Computed values

NbW2S6, point defect Va_S^{×} (next to 1 Nb and 2 W) in a sheet, 27-atom cell by DFT (PBEsol) → work function 5.7 eV
TiMoCu2(100) surface (Pmn21, #31), 8.8 Å film by DFT (PBE) → work function 4.5 eV
SrCo2As2(101) surface (I4/mmm, #139), 3.7 Å film by DFT (PBEsol) (remark: doubtful) → work function 4.4 eV
CoPd2Ni2(110) surface (I4mm, #107), 3.7 Å film by DFT (PBEsol) → work function 5.1 eV
Ta2W3(010) surface (Fmmm, #69), 6.8 Å film by DFT (PBEsol) → work function 4.9 eV
Ni3In2Bi2(001) surface (C2/m, #12), 5.2 Å film by DFT (PBE) → work function 4.1 eV
orthorhombic TiNiSi(001) surface (Pnma, #62), 7.0 Å film by DFT (r2SCAN) → work function 3.9 eV
dinickel boride(101) surface (I4/mcm, #140), 6.4 Å film by DFT (PBEsol) → work function 5.0 eV
NiAu (P4/mmm), (110) surface, 6.3 Å film by DFT (PBE) → work function 5.1 eV
SrSi2 (P4132), (001) surface, 9.8 Å film by revPBE → work function 3.4 eV
RuIrNiSi6(100) surface (Imm2, #44), 5.8 Å film by DFT (PBEsol) → work function 4.8 eV
TiPt, (100) film, about 9 Å thick, with Ni for the outermost Pt by DFT (PBEsol) → work function 4.1 eV
TaSnTe4 (P2/m, #10), 2D sheet, 1 layer by revPBE → work function 4.9 eV
rock salt zirconium nitride(001) surface (Fm-3m, #225), 11.5 Å film by DFT (PBEsol) → work function 2.2 eV; vs expt.: ZrN (Fm-3m): work function = 3.9 eV
PdSeS(010) surface (P21/c, #14), 8.6 Å film by DFT (PBEsol) → work function 4.8 eV
WMoO6 (Amm2, #38), 2D sheet, 2 layers by DFT (LDA) (remark: doubtful) → work function 8.3 eV
TaGaAs (C2), (001) surface, 18.0 Å film by DFT (LDA) → work function 4.3 eV
tetragonal diplatinum silicide(100) surface, 9.8 Å film by DFT (PBE) → work function 5.2 eV; vs expt.: Pt2Si (I4/mmm): work function = 5.6 eV (approximate mid-value of reported values)
SrGeTeS6 (P312), (11-20) surface, 9.5 Å film by DFT (PBE) (remark: doubtful: the cells may differ in a second way, such as a distortion that only some of them made, so their differences needn't come from the stated change) → work function 5.5 eV
TaMoAs2I2 (Cm, #8), 2D sheet, 1 layer by PBE+D3(BJ) (remark: doubtful) → work function 3.4 eV
rutile chromium dioxide(100) surface (P42/mnm, #136), 6.6 Å film by DFT (PBEsol) → work function 6.0 eV
Hf2SSe2Te (Pm, #6), 2D sheet, 2 layers by DFT (LDA) → work function 5.2 eV
pyrite-type cobalt diselenide(001) surface, 11.7 Å film by DFT (PBE) (remark: doubtful) → work function 4.7 eV
lanthanum hexaboride(111) surface (Pm-3m, #221), 11.9 Å film by PW91 → work function 4.0 eV; vs expt.: work function = 2.8 eV (single crystal, (111) face, 300 K, field-emission retarding potential)